First-principles data

When VHf (P-6m2) is calculated with PET-OMat-S (machine-learned potential), the shear modulus (Hill average) is 7.85 GPa, the Young's modulus (Hill average) is 23.00 GPa, the elastic constant C11 is 114.3 GPa, the elastic constant C12 is 113.2 GPa, the elastic constant C13 is 92.17 GPa and the elastic constant C33 is 182.5 GPa.
When In5Ga3Te8 (C2) (-0.8% biaxial strain in the (100) plane) is calculated with PBEsol, the longest distance from In to its first shell of neighbours is 3.228 Å and the strain normal to the (100) plane is 0.384 %.
When barium titanate (P4mm) (keeping the PbTiO3 lattice) is calculated with GW (G0W0@PBE), the calculated smallest direct gap is 4.460 eV. In the lab, unstrained BaTiO3 (tetragonal, P4mm) shows a smallest direct gap of 3.13 eV (single crystal, 298 K, from k^2 extrapolation, optical absorption edge).
We ran GW (G0W0@PBE) on cubic perovskite yttrium orthoaluminate and found that its calculated band gap is 4.56 eV.
When ZnCdGeO4 (Imma) (+1.5% equibiaxial strain in (010)) is calculated with r2SCAN0, the calculated band gap is 3.56 eV.
We ran GLLB-SC on a 2D sheet of molybdenum disulfide (+2.4% in-plane biaxial strain) and found that its calculated band gap is 1.49 eV.
We ran PBEsol on Rh3Te8 (R-3) (-2.25% uniaxial strain along [1-100]) and found that its density of states within about 0.4 eV of the Fermi level is 0.336 states/eV per atom, its energy relative to the unstrained cell is 4.332 meV/atom and its uniaxial stress, positive in tension is -2.531 GPa.
When Ge2Ga2O5 (P-3m1) is calculated with SevenNet-l3i5 (machine-learned potential) (remark: doubtful: it includes the strain energy of another functional's geometry), the energy of formation is -1.14 eV per atom.
When PdCo3 (P-3m1) (-1.5% uniaxial deformation along [0001]) is calculated with MEAM (force field), the energy relative to the unstrained cell is 2.447 meV/atom and the uniaxial stress, positive in tension is -4.298 GPa.
We ran PBE on Al3P2As (P3m1) (-1% uniaxial deformation along [0001]) and found that its volume is 21.7 Å³ per atom.
We ran PBE+D4 on aluminum nitride (-0.75% equibiaxial strain in (0001)) and found that its calculated band gap is 4.45 eV. When unstrained AlN (wurtzite, P63mc) is measured, the band gap is 6.2 eV (300 K, direct).
When zirconium silicate (F-43m) is calculated with SevenNet-0 (machine-learned potential), the volume is 24.0 Å³ per atom. Experiment gives ZrSiO4 (I41/amd) a volume of 10.99 Å³/atom (diffraction).
We ran PBEsol on a 2D sheet of ZnGeCl6 (keeping the ZnGeBr6 lattice) and found that its lowest optical phonon at the zone centre (negative if imaginary) is 63.59 cm⁻¹.
We ran BLYP on Pt2PdNiSi4 (Pm) (+2.4% shear strain between [100] and [010]) and found that its density of states within about 0.2 eV of the Fermi level is 0.307 states/eV per atom, its energy relative to the unstrained cell is 1.332 meV/atom and its shear stress is 1.123 GPa.
We ran PBE on cubic calcium fluoride ((001) biaxial strain, ε∥ = +2%, ε⊥ = 0) and found that its mean distance to the nearest neighbour is 2.420 Å, its shortest distance from F to its first shell of neighbours is 2.420 Å and its longest distance from F to its first shell of neighbours is 2.420 Å.
When AlGaIn2O6 (P-6m2) is calculated with SCAN, the mean electron mass is 0.25 electron masses.
We ran PET-MAD-S 1.6+D3(BJ) (machine-learned potential) on ZnBaPF (P4/nmm) and found that its elastic constant C44 is 40.93 GPa, its Poisson's ratio (Hill average) is 0.252, its longitudinal speed of sound in a polycrystal is 4.497 km/s, its transverse speed of sound in a polycrystal is 2.589 km/s and its elastic Debye temperature is 315.6 K.
When NbTaV2O8 (C2/m) is calculated with LDA, the density of states within about 0.4 eV of the Fermi level is 0.576 states/eV per atom, the spin polarisation near the Fermi level is 66.38 % and the largest spin moment on one atom is 1.438 μB.
We ran PBEsol on Al4PSb2As (Pm) (remark: without LO-TO splitting) and found that its top optical phonon is 404 cm⁻¹.
We ran PBEsol on In2CaSi2 (P4mm) and found that its volume is 27.1 Å³ per atom.
When GeBi2Sb2S7 (P3m1) is calculated with PET-OMat-S (machine-learned potential) (remark: doubtful: it includes the strain energy of another functional's geometry), the energy of formation is -0.25 eV per atom.
We ran r2SCAN on ordered Ta0.5Nb0.5O2 (P2_1/c) and found that its lattice constant a is 5.729 Å, its lattice constant b is 4.953 Å, its lattice constant c is 5.727 Å, its density is 7.938 g/cm³, its mean distance to the nearest neighbour is 2.003 Å and its β of the conventional cell is 119.6 °.
When Si8C5Ge3 (Cm) (-1.2% uniaxial strain along [001]) is calculated with r2SCAN, the lattice constant a is 22.89 Å, the lattice constant b is 3.346 Å, the lattice constant c is 5.881 Å, the density is 3.828 g/cm³, the mean distance to the nearest neighbour is 1.986 Å and the shortest distance from Ge to its first shell of neighbours is 2.238 Å.
When ordered Ga0.2Al0.8P (Imm2) (+0.5% uniaxial deformation along [010]) is calculated with GFN1-xTB (tight binding), the energy relative to the unstrained cell is 0.170 meV/atom and the uniaxial stress, positive in tension is 0.495 GPa.